DFT results

Calculations on tetragonal Ni₉Al₂Ge (#123) (+2.25% biaxial strain parallel to (100)) with DFT (LDA) yield a largest local spin magnetic moment μ_spin of 0.137 μB. Calculations on tetragonal Cu₂CoMnO₄ (#119) ((001) biaxial strain, ε_∥ = +1%, ε_⊥ = 0) with DFT-PBEsol yield a largest local spin magnetic moment μ_spin of 3.602 μB and a ⟨σ_∥⟩ (tension positive) of 4.660 GPa. With DFT (r2SCAN), we obtain for natisite-type Li₂VSiO₅ a largest local spin magnetic moment μ_spin of 1.010 μB. Experiment gives Li2VSiO5 (P4/nmm) an ordered moment of 0.63 μB (for V, at 1.44 K, by neutron diffraction, on a powder). With PBE+U, we obtain for monoclinic K₂NiGeO₄ (#7) a largest local spin magnetic moment μ_spin of 1.790 μB. With LDA (VWN), we obtain for CrAuO2 (R-3m) (at 10 GPa) a largest local spin magnetic moment μ_spin of 2.530 μB. With PBE+U, we obtain for tetragonal LiGdS₂O₈ (#118) a largest local spin magnetic moment μ_spin of 6.840 μB. With rev-vdW-DF2, we obtain for orthorhombic Bi₂FeAlO₆ (#25) (+1% biaxial strain parallel to (001)) (remark: not the ground state) a largest local spin magnetic moment μ_spin of 3.903 μB, an energy relative to the unstrained structure of 1.823 meV/atom and a ⟨σ_∥⟩ (tension positive) of 2.416 GPa. Calculations on monoclinic Li₃FeCo₂O₆ (#12) with DFT (r2SCAN) yield a largest local spin magnetic moment μ_spin of 4.100 μB. Calculations on SrCo2Sn2O8 (P1) with DFT (r2SCAN) yield a largest local spin magnetic moment μ_spin of 2.980 μB. With DFT-PBEsol, we obtain for cubic Sr₂NiMoO₆ (+2% biaxial strain parallel to (001)) a largest local spin magnetic moment μ_spin of 1.558 μB, an energy relative to the unstrained structure of 7.351 meV/atom and a ⟨σ_∥⟩ (tension positive) of 4.995 GPa. When unstrained Sr2NiMoO6 (I4/m) is measured, the ordered moment is 1.92 μB (for Ni, 2 K, neutron powder diffraction). Calculations on monoclinic CdMnSe₂ (#8) with DFT-PBEsol yield a largest local spin magnetic moment μ_spin of 4.034 μB. Calculations on monoclinic K₂Li₄Mn₂O₅ (#14) with PBE+U yield a largest local spin magnetic moment μ_spin of 4.430 μB. Calculations on hexagonal BaMnO₃ (#185) (+0.5% [0001] uniaxial strain) with DFT-PBE yield a largest local spin magnetic moment μ_spin of 2.665 μB. As measured, BaMnO3 (P63cm) has an ordered moment of 1.31 μB (for Mn, at 1.7 K, by neutron diffraction, on a powder). Calculations on EuNi2Ge2 (I4/mmm) with revPBE yield a largest local spin magnetic moment μ_spin of 6.617 μB. With DFT (r2SCAN), we obtain for rhombohedral MgCu₃Ni₄O₈ (#166) a largest local spin magnetic moment μ_spin of 1.680 μB. With DFT-PBEsol, we obtain for orthorhombic CdCoF₄ (#65) a largest local spin magnetic moment μ_spin of 2.616 μB. Calculations on orthorhombic VNb₂TaO₈ (#35) with hybrid DFT (HSE06) yield a largest local spin magnetic moment μ_spin of 2.458 μB. Calculations on tetragonal Ca₂HfRuO₆ (#123) (keeping the Sr₂HfRuO₆ lattice) with HSEsol (remark: doubtful) yield a largest local spin magnetic moment μ_spin of 1.252 μB. Calculations on fluorite-type CrO₂ (#225) with DFT-PBEsol yield a largest local spin magnetic moment μ_spin of 2.147 μB. Calculations on rhombohedral NiBr₂ (#166) with DFT (LDA) yield a largest local spin magnetic moment μ_spin of 1.336 μB. In experiments on NiBr2 (R-3m), the ordered moment is 2 μB (CdCl2 type, for Ni). Calculations on tetragonal Pb₂MnHgO₄ (#123) (at 5 GPa) with hybrid DFT (HSE06) yield a largest local spin magnetic moment μ_spin of 2.902 μB. Calculations on HfVO4 (P21) (spins ferromagnetic) with TPSS yield a largest local spin magnetic moment μ_spin of 0.851 μB. With PBE+U, we obtain for tetragonal Sr₂MnPt₂O₇ (#113) a largest local spin magnetic moment μ_spin of 4.090 μB. Calculations on trigonal Li₂Mn₃SbO₈ (#159) with DFT (r2SCAN) yield a largest local spin magnetic moment μ_spin of 3.760 μB. With DFT (r2SCAN), we obtain for orthorhombic NaFeF₃ (#63) (ferromagnetic) a largest local spin magnetic moment μ_spin of 3.479 μB. In the lab, NaFeF3 (Pnma) shows an ordered moment of 4.242 μB (for Fe, powder neutron diffraction). Calculations on VBr2 (P-3m1) with LDA+U (remark: not the ground state) yield a largest local spin magnetic moment μ_spin of 2.587 μB. With DFT (r2SCAN), we obtain for MnNiAs2O6 (C2/c) a largest local spin magnetic moment μ_spin of 3.030 μB. Calculations on cubic CrFeCoCu (#216) with DFT-PBEsol yield a largest local spin magnetic moment μ_spin of 2.498 μB. Calculations on CdMnFe4O8 (F-43m) with DFT (r2SCAN) yield a largest local spin magnetic moment μ_spin of 4.330 μB. Calculations on orthorhombic Cu₂CoSnS₄ (#42) with DFT-PBEsol yield a largest local spin magnetic moment μ_spin of 1.819 μB. With hybrid DFT (HSE06), we obtain for monoclinic Nb₂TiVO₈ (#8) (-0.8% biaxial strain parallel to (001)) a largest local spin magnetic moment μ_spin of 1.398 μB. With PBE+U, we obtain for orthorhombic Li₅GdO₄ (#59) a largest local spin magnetic moment μ_spin of 6.850 μB.